Simulation summary

KYbBr3 in Pm-3m
functional: r2SCAN+SOC
remark: 4f levels left out
hole mass (harmonic mean over directions): 1.396 m_e

Tl2Te in No. 164
functional: PBEsol
elastic constant C44: 21.03 GPa
Poisson's ratio (Hill average): 0.283
longitudinal speed of sound in a polycrystal: 2.077 km/s
transverse speed of sound in a polycrystal: 1.142 km/s
elastic Debye temperature: 117.4 K

Li2Ge2S3 in No. 12
functional: TASK
hole mass (harmonic mean over directions): 0.963 m_e

Au4AgSb in No. 12
functional: r2SCAN
volume: 18.9 Å³ per atom

MgBe3S3Se in No. 25
functional: PET-OMat-S (machine-learned potential)
shear modulus (Hill average): 43.13 GPa
Young's modulus (Hill average): 108.8 GPa
Poisson's ratio (Hill average): 0.262
longitudinal speed of sound in a polycrystal: 6.982 km/s
transverse speed of sound in a polycrystal: 3.965 km/s
elastic Debye temperature: 509.0 K

Ba3ZnSe4 in No. 167, +1.6% uniaxial strain along [0001], other dimensions held
functional: evGW@r2SCAN
calculated band gap: 3.16 eV

Cs2SiS3 in No. 12, +2% uniaxial strain along [100]
functional: PBEsol
volume: 32.8 Å³ per atom

MnS6F2 in No. 12, -1.2% biaxial strain in the (010) plane
functional: M11
calculated band gap: 7.13 eV

SrWO4 in No. 141, on the lattice of BaWO4
functional: HSE06
calculated smallest direct gap: 6.142 eV
shear modulus (Hill average): 15.51 GPa
Young's modulus (Hill average): 39.19 GPa
elastic constant C11: 47.20 GPa
elastic constant C12: 5.67 GPa
elastic constant C13: 20.40 GPa

VMn4Mo5 in No. 123
functional: r2SCAN
remark: doubtful: a missing or small moment may come from starting with too little spin, or none
elastic constant C33: 407.4 GPa
elastic constant C44: 93.42 GPa

C1b NiMnSb, +0.75% biaxial strain in the (001) plane
functional: r2SCAN
density of states within about 0.2 eV of the Fermi level: 0.269 states/eV per atom
mean Fermi velocity: 8.045 10⁵ m/s
spin polarisation near the Fermi level: 63.33 %
largest spin moment on one atom: 3.902 μB
experiment: unstrained NiMnSb (half-Heusler, F-43m): ordered moment 3.85 μB (for Mn, spin moment only, XMCD sum rules)

MnW3Co8 in No. 115, on the lattice of NbW3Co8
functional: PBEsol
magnetic moment: 0.65 μB per atom

InAl2 in No. 164, -2% biaxial strain in the (0001) plane
functional: PET-MAD-S 1.6 (machine-learned potential)
remark: without LO-TO splitting
highest zone-center phonon: 286 cm⁻¹

Cr2AsTe6 in P-31m, on the lattice of Cr2SbTe6
functional: SCAN+rVV10
density of states within about 0.2 eV of the Fermi level: 0.504 states/eV per atom
spin polarisation near the Fermi level: 5.71 %
largest spin moment on one atom: 3.040 μB

ZrCu8 in No. 139
functional: SevenNet-l3i5 (machine-learned potential)
volume: 13.2 Å³ per atom

InSbSTe2 in Imm2
functional: HSE06
density of states within about 0.2 eV of the Fermi level: 0.371 states/eV per atom

IrPtRh4Ni2Al8 in No. 44
functional: SOGGA
density of states within about 0.4 eV of the Fermi level: 0.453 states/eV per atom

SnSb4Te7 in No. 164
functional: rev-vdW-DF2
formation energy: -0.16 eV per atom
experiment: formation enthalpy -202.4 kJ/mol, or -0.1748 eV/atom (powder, 298 K, EMF of concentration cells)

C6H4ClNO2 in No. 2, at 1.5 GPa
functional: HSE06+D3
volume: 10.2 Å³ per atom
experiment: C6H4ClNO2 (P-1) at ambient pressure: volume 11.01 Å³/atom (90 K, diffraction)

NbWMn2 in P4/mmm, P4/mmm order with 67% unlike pairs
functional: MACE-MPA-0 (machine-learned potential)
shear modulus (Hill average): 81.99 GPa
Young's modulus (Hill average): 222.5 GPa
highest zone-centre vibration of the computed cell: 270.3 cm⁻¹
energy relative to the Fm-3m order: 6.523 meV/atom
Poisson's ratio (Hill average): 0.357
longitudinal speed of sound in a polycrystal: 5.658 km/s

VMnCoPt in Pmmm
functional: SevenNet-0 (machine-learned potential)
remark: doubtful: it relaxed to a cell whose proportions differ from the given one's by over 8%
formation energy: -0.21 eV per atom

In2Al4As3P3 in No. 156, +1.5% biaxial strain in the (0001) plane, other dimensions held
functional: PBEsol
remark: doubtful
electron effective mass: 0.35 electron masses

Sc2FeZn4Ge2 in I4/mmm
functional: HSE06
magnetic moment: 0.27 μB per atom

BaFeMnP2 in No. 119
functional: r2SCAN
remark: doubtful
Poisson's ratio (Hill average): 0.234
longitudinal speed of sound in a polycrystal: 4.618 km/s
transverse speed of sound in a polycrystal: 2.721 km/s
elastic Debye temperature: 328.9 K